Compound, Symmetry, Case, measured, Theory, Result
Ti3VC4, Cmmm, neutral C vacancy, -, r²SCAN with the RPA's correction, RPA-corrected vacancy formation energy of the most electronegative element 0.11 eV
ZrZn, Pm-3m, (100) surface, -, RPBE, ΔE_ads of undissociated NH₃ at the RPBE level -0.94 eV
Heusler Co2ZrSn, Fm-3m, (210) surface, -, r2SCAN meta-GGA, surface formation energy 2.1 J/m^2
Al₃PtY₃Ge₂, "P6̄2m, hexagonal", -, -, r2SCAN meta-GGA, mean atomic volume 20 Å³ per atom
alarsite (AlAsO₄), -, -, -, evGW0 from r²SCAN, evGW0 direct band gap 8.52 eV
AgNiLa, "Pnma, orthorhombic", neutral point defect v_La, -, r2SCAN meta-GGA, ΔM_tot per vacancy 0.00 μB
CaO₃, "Aea2, orthorhombic", -, -, r2SCAN meta-GGA, separation between the STH level and the top of the valence band 1.96 eV; self-trapping energy EST of a hole 0.721 eV
YbNiH3, Pm-3m, -, -, r2SCAN meta-GGA, density 9.22 g/cm³; decomposition energy ΔEd (compound minus competing phases) 14 meV/atom; E_coh per atom 3.28 eV atom⁻¹; electronic density of states at the Fermi level N(EF) 0.48 per eV per atom
Co3CdN, Pm-3m, neutral N vacancy, -, r²SCAN with the RPA's correction, RPA-corrected nitrogen vacancy formation energy 1.79 eV
cubic LaAlO3, Pm-3m, -, "LaAlO3 (R-3c): band gap 5.6 eV (single crystal, optical measurement); LaAlO3 (perovskite, R-3c): band gap 5.6 eV; LaAlO3 (rhombohedral perovskite, R-3c): density 6.51 g/cm³", HSE06 hybrid DFT, calculated Eg^dir 5.03 eV; calculated energy gap including spin-orbit interaction 4.87 eV; density 6.59 g/cm³; decomposition energy ΔEd (compound minus competing phases) -40 meV/atom
NbZrN₂, "P4/mmm, tetragonal", -, -, r²SCAN+rVV10, shear modulus of elasticity 155 GPa; Young's modulus 396 GPa
FeTiP, "P6̄2m, hexagonal", -, -, r2SCAN meta-GGA, net spin moment 0.0 μB/atom
spinel Rh₂CdO₄, -, -, -, HSE06 hybrid DFT, calculated Eg^dir 2.77 eV
Ga₂Mn₃O₈, "C2/m, monoclinic", -, -, r²SCAN+U+rVV10, bulk modulus B0 178 GPa
CaPdCd2, Pnma, -, -, r2SCAN meta-GGA, shear modulus of elasticity 22 GPa; Young's modulus 60 GPa
W₈ScBa₇O₃₂, "P1, triclinic", -, -, DFT (PBEsol), shear modulus of elasticity 25 GPa; Young's modulus 65 GPa
LiKTe₂, "C2, monoclinic", -, -, HSE06 hybrid DFT, calculated Eg^dir 1.14 eV; calculated energy gap including spin-orbit interaction 0.94 eV
ZnLiSb, "F4̄3m, cubic", -, -, r2SCAN meta-GGA, bulk modulus B0 47 GPa
MgAgF₃, "R3̄c, rhombohedral", -, -, "r²SCAN+U, scaled to measurement", Mn²⁺ luminescence energy from r2SCAN+U 2.00 eV
Ni₈Sn₇SiB₁₆O₄₈, "R3̄, rhombohedral", -, -, r²SCAN+U, bulk modulus B0 178 GPa
PuSi, Pnma, (010) surface, -, r2SCAN meta-GGA, work function 3.3 eV
MnSr₂As₂, "Ibam, orthorhombic", -, -, r²SCAN+rVV10, elongation of the Wulff polyhedron 1.13; flatness of the Wulff polyhedron 1.261; percentage of total facet area from the dominant form in the equilibrium morphology 31 %; surface energy weighted by Wulff facet area fractions 0.82 J/m^2; E_form (5 nm NP) -1.007 eV atom⁻¹; degree of sphericity of the equilibrium crystal habit 0.92
LaIrO3, Pnma, -, -, r2SCAN meta-GGA, elongation of the Wulff polyhedron 1.09; flatness of the Wulff polyhedron 1.052; surface energy weighted by Wulff facet area fractions 1.52 J/m^2
In₆Pt₄Ca, "I4̄2m, tetragonal", -, -, r2SCAN meta-GGA, net spin moment 0.0 μB/atom
argyrodite Cu₇PS₆, "P2₁3, cubic", -, -, r2SCAN meta-GGA, electron effective mass 0.71 m0
CdAg₂Pm, "Fm3̄m, cubic", (111) surface, -, r2SCAN meta-GGA, surface formation energy 1.0 J/m^2
VMoC, P3m1, interstitial F, -, r2SCAN meta-GGA, E_bind (single F interstitial) 0.64 eV; effective volume of one added fluorine atom 10.2 Å³; M_tot(host cell + one F atom) − M_tot(host cell) 0.00 μB
BaCaAg2, Pmma, -, -, r2SCAN meta-GGA, density 5.15 g/cm³; decomposition energy ΔEd (compound minus competing phases) 25 meV/atom; E_coh per atom 2.73 eV atom⁻¹; electronic density of states at the Fermi level N(EF) 0.74 per eV per atom
BiCu₄P₁₀, "R3m, rhombohedral", (112̄0) surface, -, r2SCAN meta-GGA, work function 5.5 eV
Pa₂Pb₂O₇, "P1, triclinic", -, -, HSE06 hybrid DFT, calculated Eg^dir 3.13 eV
Al₂VTi₃N₂, "P3m1, trigonal", -, -, r2SCAN meta-GGA, shear modulus of elasticity 131 GPa; Young's modulus 310 GPa
Sr3Ru2O7, I4/mmm, -, -, r2SCAN meta-GGA, density 6.08 g/cm³; decomposition energy ΔEd (compound minus competing phases) 6 meV/atom; E_coh per atom 5.38 eV atom⁻¹; electronic density of states at the Fermi level N(EF) 0.18 per eV per atom